First-principles data

AuAgTi₆ (Pm3̄, no. 200), superlattice with a 1 + 1 repeat; EAM (force field); volume 18.4 Å³/atom
Pt₂Ag₃Ti₃ (R3̄m, no. 166), superlattice with a 2 + 2 repeat; PET-MAD-S 1.6 (machine-learned potential); volume 16.5 Å³/atom
TaSeS (R3m, no. 160), superlattice with a 2 + 2 repeat; rev-vdW-DF2; volume 20.6 Å³/atom
InAlCu₁₀ (P6̄2m, no. 189), superlattice with a 1 + 1 repeat; DFT-PBEsol; volume 12.3 Å³/atom
BiAu₄In₂Sb (Amm2, no. 38), superlattice with a 2 + 2 repeat; PET-OMAD-S (machine-learned potential); volume 21.7 Å³/atom
VCoSi (P63/mmc); DFT-PBEsol; volume 11.5 Å³/atom; vs observed: VCoSi (Pnma): volume 12.23 Å³/atom (293 K, diffraction)
Co4Pt2Al3Ga3 (Pmmm), 2 + 2 superlattice; DFT-r2SCAN; volume 12.5 Å³/atom
SiC (Cmmm); GFN1-xTB (tight binding); volume 15.3 Å³/atom; vs observed: SiC (R3m): volume 10.33 Å³/atom (diffraction)